Calculations on ordered Si0.5Ge0.25Sn0.25 (P-4m2) (uniaxially strained by -2% along [001]) with MACE-MPA-0 (machine-learned potential) yield an atomic volume of 24.4 Å3/atom. With rev-vdW-DF2, we obtain for GaN (P63/mmc) an atomic volume of 15.8 Å3/atom. Measurements on GaN (P63mc) find a volume of 11.52 Å³/atom (diffraction). Calculations on MnSi2 (I4/mcm) with PBE yield an atomic volume of 12.5 Å3/atom. Calculations on ScCuSTe (Pmm2) (uniaxially strained by -3% along [001]) with PET-OMat-S (machine-learned potential) yield an atomic volume of 21.8 Å3/atom.